Task: estimate the DFT-r2SCAN result for rhombohedral CuCr3VS6 (R3).
Answer: site magnetic moment (max.) 2.76 μ_B, volume magnetization μ0M 0.00 T and energy advantage of parallel spin alignment over the best alternative arrangement -124 meV per magnetic atom

Q: What does DFT-PBEsol give for orthorhombic MgFe2P2 (Pbcm)?
A: The site magnetic moment (max.) is 1.09 μ_B, the volume magnetization μ0M is 0.00 T, the Fermi-level spin polarization magnitude is 0.0 % and the energy advantage of parallel spin alignment over the best alternative arrangement is -21 meV per magnetic atom.

Task: estimate the DFT-r2SCAN result for monoclinic NaNi2O4 (P2/m) (remark: the magnetic order is undecided).
Answer: site magnetic moment (max.) 0.83 μ_B, volume magnetization μ0M 0.15 T and energy advantage of parallel spin alignment over the best alternative arrangement 0.0 meV per magnetic atom

Q: What does DFT-r2SCAN give for tetragonal K2Yb2Sb2F (I4/mmm)?
A: The site magnetic moment (max.) is 0.33 μ_B, the volume magnetization μ0M is 0.00 T, the Fermi-level spin polarization magnitude is 0.0 % and the energy advantage of parallel spin alignment over the best alternative arrangement is -0.9 meV per magnetic atom.

Q: What does r2SCAN+U give for orthorhombic Li4AgCrCl8 (Cmmm) (remark: the magnetic order is undecided)?
A: The site magnetic moment (max.) is 2.76 μ_B, the volume magnetization μ0M is 0.13 T and the energy advantage of parallel spin alignment over the best alternative arrangement is 0.0 meV per magnetic atom.

Q: What does DFT-r2SCAN give for cubic Co7Ni (Im-3m)?
A: The site magnetic moment (max.) is 2.08 μ_B, the volume magnetization μ0M is 1.89 T, the Fermi-level spin polarization magnitude is 67 % and the energy advantage of parallel spin alignment over the best alternative arrangement is 163 meV per magnetic atom.

Task: estimate the r2SCAN+U+rVV10 result for rhombohedral TlMoCl6 (R3).
Answer: site magnetic moment (max.) 2.10 μ_B, volume magnetization μ0M 0.00 T and energy advantage of parallel spin alignment over the best alternative arrangement -20 meV per magnetic atom

Q: What does r2SCAN+U give for tetragonal LaMn2AsF4 (I-4m2)?
A: The site magnetic moment (max.) is 4.37 μ_B, the volume magnetization μ0M is 0.00 T and the energy advantage of parallel spin alignment over the best alternative arrangement is -60 meV per magnetic atom.

Q: What does DFT-r2SCAN give for cubic TiNb2Mo (Fm-3m)?
A: The site magnetic moment (max.) is 0.69 μ_B, the volume magnetization μ0M is 0.00 T, the Fermi-level spin polarization magnitude is 0.0 % and the energy advantage of parallel spin alignment over the best alternative arrangement is -13 meV per magnetic atom.

Q: What does r2SCAN+rVV10 give for orthorhombic NiFeS (Cmcm)?
A: The site magnetic moment (max.) is 2.97 μ_B, the volume magnetization μ0M is 0.00 T, the Fermi-level spin polarization magnitude is 0.0 % and the energy advantage of parallel spin alignment over the best alternative arrangement is -38.5 meV per magnetic atom.

Q: What does r2SCAN+U give for GeVF6 (R-3) (remark: the magnetic order is undecided)?
A: The site magnetic moment (max.) is 2.31 μ_B, the volume magnetization μ0M is 0.36 T and the energy advantage of parallel spin alignment over the best alternative arrangement is 0.0 meV per magnetic atom.

Task: estimate the DFT-r2SCAN result for tetragonal CuZnO2 (P42/mmc).
Answer: site magnetic moment (max.) 0.62 μ_B

Q: What does r2SCAN+U give for tetragonal RaMn2ThO6 (P4/mmm)?
A: The site magnetic moment (max.) is 3.46 μ_B, the volume magnetization μ0M is 0.74 T, the Fermi-level spin polarization magnitude is 100 % and the energy advantage of parallel spin alignment over the best alternative arrangement is 24 meV per magnetic atom.

Q: What does DFT-r2SCAN give for tetragonal Hf6CoIn (P4mm)?
A: The site magnetic moment (max.) is 1.43 μ_B, the volume magnetization μ0M is 0.06 T, the Fermi-level spin polarization magnitude is 5 % and the energy advantage of parallel spin alignment over the best alternative arrangement is 1 meV per magnetic atom.

Q: What does r2SCAN+U give for tetragonal MoClF2 (P42/mnm)?
A: The site magnetic moment (max.) is 1.74 μ_B, the volume magnetization μ0M is 0.00 T and the energy advantage of parallel spin alignment over the best alternative arrangement is -25 meV per magnetic atom.

Task: estimate the DFT-r2SCAN result for monoclinic GdTa4C5 (C2/m).
Answer: site magnetic moment (max.) 6.84 μ_B, volume magnetization μ0M 0.00 T, Fermi-level spin polarization magnitude 0.0 % and energy advantage of parallel spin alignment over the best alternative arrangement -2 meV per magnetic atom

Q: What does DFT-r2SCAN give for orthorhombic CaLaCo4Zn6 (Cmmm)?
A: The site magnetic moment (max.) is 1.60 μ_B, the volume magnetization μ0M is 0.00 T, the Fermi-level spin polarization magnitude is 0.0 % and the energy advantage of parallel spin alignment over the best alternative arrangement is -21 meV per magnetic atom.

Q: What does DFT-PBE give for CaFe2Os2B4 (P-4)?
A: The site magnetic moment (max.) is 0.99 μ_B, the volume magnetization μ0M is 0.24 T, the Fermi-level spin polarization magnitude is 51 % and the energy advantage of parallel spin alignment over the best alternative arrangement is 6.3 meV per magnetic atom.

Q: What does DFT-r2SCAN give for Ti4Nb13 (I4/m) (remark: the magnetic order is undecided)?
A: The site magnetic moment (max.) is 0.12 μ_B, the volume magnetization μ0M is 0.05 T, the Fermi-level spin polarization magnitude is 0.0 % and the energy advantage of parallel spin alignment over the best alternative arrangement is 0.0 meV per magnetic atom.

Task: estimate the r2SCAN+rVV10 result for orthorhombic CsV2F7 (Cmcm).
Answer: site magnetic moment (max.) 1.61 μ_B, volume magnetization μ0M 0.00 T and energy advantage of parallel spin alignment over the best alternative arrangement -18 meV per magnetic atom

Task: estimate the DFT-r2SCAN result for cubic Y13Ni6 (Im-3).
Answer: site magnetic moment (max.) 0.73 μ_B, volume magnetization μ0M 0.05 T, Fermi-level spin polarization magnitude 43 % and energy advantage of parallel spin alignment over the best alternative arrangement 33 meV per magnetic atom

Q: What does DFT-r2SCAN give for tetragonal Ti2MoPb (P42/mmc)?
A: The site magnetic moment (max.) is 0.66 μ_B, the volume magnetization μ0M is 0.29 T, the Fermi-level spin polarization magnitude is 31 % and the energy advantage of parallel spin alignment over the best alternative arrangement is 10 meV per magnetic atom.

Q: What does DFT-r2SCAN give for triclinic AgCuF4 (P-1)?
A: The site magnetic moment (max.) is 0.70 μ_B and the volume magnetization μ0M is 0.00 T.

Q: What does r2SCAN+U+rVV10 give for orthorhombic LiFe2Br6 (Pnnm)?
A: The site magnetic moment (max.) is 3.99 μ_B, the volume magnetization μ0M is 0.05 T and the energy advantage of parallel spin alignment over the best alternative arrangement is -52 meV per magnetic atom.

Q: What does DFT-PBE give for CaMnO2(OH)2 (C2/c)?
A: The site magnetic moment (max.) is 2.36 μ_B, the volume magnetization μ0M is 0.00 T and the energy advantage of parallel spin alignment over the best alternative arrangement is -58 meV per magnetic atom.

Task: estimate the r2SCAN+U result for monoclinic Li7Mo8O16 (Cm) (remark: the magnetic order is undecided).
Answer: site magnetic moment (max.) 1.70 μ_B and volume magnetization μ0M 0.04 T

Q: What does DFT-r2SCAN give for rhombohedral MgMn4CoNi4 (R-3m)?
A: The site magnetic moment (max.) is 3.62 μ_B, the volume magnetization μ0M is 1.78 T, the Fermi-level spin polarization magnitude is 100 % and the energy advantage of parallel spin alignment over the best alternative arrangement is 66 meV per magnetic atom.

Task: estimate the r2SCAN+U result for tetragonal TlBa2FeO5 (P4/mmm).
Answer: site magnetic moment (max.) 3.84 μ_B, volume magnetization μ0M 0.00 T and energy advantage of parallel spin alignment over the best alternative arrangement -136 meV per magnetic atom

Q: What does DFT-r2SCAN give for tetragonal BaFeCoGe2 (P4/nmm)?
A: The site magnetic moment (max.) is 2.68 μ_B, the volume magnetization μ0M is 0.00 T, the Fermi-level spin polarization magnitude is 0.0 % and the energy advantage of parallel spin alignment over the best alternative arrangement is -35 meV per magnetic atom.

Q: What does DFT-PBE give for perovskite ScCrO3?
A: The site magnetic moment (max.) is 2.24 μ_B, the volume magnetization μ0M is 0.00 T and the energy advantage of parallel spin alignment over the best alternative arrangement is -31 meV per magnetic atom.
As measured, it has an ordered moment of 2.7 μB (for Cr, at 1.5 K, by neutron diffraction, on a powder).

Q: What does r2SCAN+U give for orthorhombic Ba5FeCr2O8 (Pmmm)?
A: The site magnetic moment (max.) is 3.39 μ_B, the volume magnetization μ0M is 0.00 T and the energy advantage of parallel spin alignment over the best alternative arrangement is -125 meV per magnetic atom.

Q: What does r2SCAN+rVV10 give for tetragonal La6PdI10 (I4/mmm)?
A: The site magnetic moment (max.) is 0.09 μ_B, the volume magnetization μ0M is 0.00 T and the Fermi-level spin polarization magnitude is 7 %.